DFT results

compound & space group & system & functional & remark & result & measured \\
\hline
Cu2MgHfO4 & Pnnm & temperature: 300 & Boltzmann equation in r²SCAN+U & - & mean lattice thermal conductivity at 300 K by the Boltzmann equation in r2SCAN+U 7.22 W/(m K); lattice thermal conductivity in r2SCAN+U at 300 K in the worst direction 6.10 W/(m K); ratio of the best direction's lattice thermal conductivity to the worst's at 300 K by the Boltzmann equation in r2SCAN+U 1.48; mean width of the phonons, as a share of their frequency, at 300 K by the Boltzmann equation in r2SCAN+U 2.07 %; share of the lattice thermal conductivity that is tunnelling between modes at 300 K by the Boltzmann equation in r2SCAN+U 3.91 % & - \\
Sn2GeRuS4 & Cc & - & r2SCAN & - & computed band gap 0.82 eV & - \\
VMnCo4Ge2 & P4/mmm & - & r2SCAN & - & formation energy -0.28 eV per atom & - \\
Y4Pt4O13(112) & Imm2 & - & r2SCAN & may be polar & surface energy 1.69 J/m² & - \\
Pb3MgS4 & I4/mmm & - & r²SCAN+rVV10 & - & net magnetic moment 0.00 μB per atom & - \\
boron trisulfide (B2S3) & Cmc21 & - & HSE06+D3 & - & computed least direct gap 1.34 eV; density 2.69 g/cm³; energy above competing phases 112 meV/atom & B2S3 (amorphous): density 1.55 g/cm³ (298 K) \\
Lu4Bi3Te & Pm-3m & spin-orbit: if heavy & the Boltzmann equation for a metal (on r²SCAN's electron-phonon coupling, with PBEsol's spin-orbit correction) & - & phonon-limited resistivity at 300 K 28.65 μΩ cm; phonon-limited resistivity at 300 K along the best direction in r2SCAN, with any correction for spin-orbit coupling 28.65 μΩ cm; ratio of the highest to the lowest resistivity by direction in r2SCAN, with any correction for spin-orbit coupling 1.00; mean free path of electrons at 300 K in r2SCAN, with any correction for spin-orbit coupling 10.6 nm; Drude lifetime of the electrons at 300 K in r2SCAN, with any correction for spin-orbit coupling 14.1 fs; resistivity at 300 K of a square wire 8 nm wide in r2SCAN, with any correction for spin-orbit coupling 49.1 μΩ cm & - \\
Zn3Be2S5(010) & Cm & - & r2SCAN & - & surface energy 0.54 J/m² & - \\
KNiF5 & P212121 & - & r2SCAN & - & volume 13.2 Å³ per atom & - \\
Pd4AuO5 & P42/m & - & r2SCAN & - & shear modulus 30 GPa; Young's modulus 84 GPa & - \\
Ra2ZrSi2O8 & P4bm & temperature: 300 & Boltzmann equation in r²SCAN & - & mean lattice thermal conductivity in r2SCAN at 300 K 1.02 W/(m K); lattice thermal conductivity in its worst direction at 300 K by the Boltzmann equation in r2SCAN 0.57 W/(m K); ratio of the best direction's lattice thermal conductivity to the worst's at 300 K by the Boltzmann equation in r2SCAN 2.15; mean width of the phonons, as a share of their frequency, at 300 K by the Boltzmann equation in r2SCAN 7.54 %; share of the lattice thermal conductivity that is tunnelling between modes at 300 K by the Boltzmann equation in r2SCAN 48.63 % & - \\
Ba3Lu2In2O9 & R3 & - & r2SCAN & - & volume 15.7 Å³ per atom & - \\
CsW6Sb2O24(NO2) & R3 & element: O & HSE06, with a core hole & - & range of the O 1s binding energies over the sites in HSE06 7.99 eV & - \\
TiSn3O8 & Cmmm & - & r2SCAN & - & volume 11.7 Å³ per atom & - \\
ZnNiO3 & R-3 & temperature: 300 & r²SCAN+U & - & lattice thermal conductivity in its best direction at 300 K by the Boltzmann equation in r2SCAN+U 14.66 W/(m K); mean lattice thermal conductivity with one isotope of each element at 300 K by the Boltzmann equation in r2SCAN+U 13.19 W/(m K); share of the heat-carrying phonons' scattering that is by four-phonon collisions at 300 K by the Boltzmann equation in r2SCAN+U 10.0 %; free path beyond which half of the heat is carried at 300 K by the Boltzmann equation in r2SCAN+U 59.7 nm; lattice thermal conductivity along a at 300 K by the Boltzmann equation in r2SCAN+U 14.66 W/(m K); lattice thermal conductivity along b at 300 K by the Boltzmann equation in r2SCAN+U 14.66 W/(m K) & - \\
scandium monotelluride (ScTe) & R-3m & - & r²SCAN+rVV10 & - & plasma frequency along a 3.12 eV; plasma frequency along b 3.12 eV; plasma frequency along c 3.11 eV; highest plasma frequency of any direction 3.12 eV & - \\
Ga2Al3O8(100) & C2/m & - & r2SCAN & - & work function 6.89 eV & - \\
MoFeGe & F-43m & - & r²SCAN+rVV10 & - & density 8.64 g/cm³; energy above competing phases 81 meV/atom; cohesive energy 5.05 eV/atom; states at Fermi level 0.02 per eV per atom & - \\
pyrochlore yttrium hafnate & Fd-3m & - & PBE0 & - & computed least direct gap 5.54 eV; computed band gap with spin-orbit coupling 5.46 eV; density 7.53 g/cm³; energy above competing phases 38 meV/atom & - \\
Ag2AuGe2Si3P6 & I-42m & temperature: 900, bands: hse06 & Boltzmann transport with scattering in proportion to the density of states (r²SCAN's bands fitted to HSE06's, with spin-orbit coupling) & - & Seebeck coefficient without doping at 900 K, with scattering in proportion to the density of states -352 μV/K & - \\
In4GaN5 & Cmc21 & (310) surface & r²SCAN+rVV10 & - & surface energy 1.77 J/m² & - \\
ThPa2Te3(113) & Cmcm & - & r²SCAN+rVV10 & - & work function 3.07 eV & - \\
Th6Mn23-type Hf6Co23 & - & - & r2SCAN & - & volume 12.8 Å³ per atom & - \\
ZnAl2SnN4 & I-42m & - & r2SCAN & - & electronic permittivity 5.33; lowest optical vibration at Γ 172 cm⁻¹; highest vibration at Γ, with the longitudinal shift 798 cm⁻¹; mean frequency of the polar vibrations 503 cm⁻¹ & - \\
FeO & Immm & - & r²SCAN+U & - & volume 10.2 Å³ per atom & FeO (R-3m): volume 10.07 Å³/atom (8 K, diffraction) \\
BaCu6O4 & Pbcn & - & r²SCAN+U & - & shear modulus 9 GPa; Young's modulus 25.7 GPa & - \\
Nd2Ti2O7 & P21 & - & r²SCAN+U & - & formation energy -3.62 eV per atom & - \\
BaSrB4C4 & I422 & - & r2SCAN & - & formation energy -0.32 eV per atom & - \\
Ag2BeGeSe4 & I-4 & - & r2SCAN & - & volume 23.0 Å³ per atom & - \\
K2CuVSe2S2 & Fdd2 & - & Slack's formula on r²SCAN's elastic constants & - & lattice thermal conductivity at 300 K by Slack's formula 0.8 W/(m K) & - \\
dinickel diphosphate (Ni2P2O7) & Fdd2 & - & r²SCAN+U & - & net magnetic moment 0.00 μB per atom & - \\
Na2ZnB6 & P4/mmm & - & r2SCAN & - & shear modulus 30 GPa; Young's modulus 80 GPa & - \\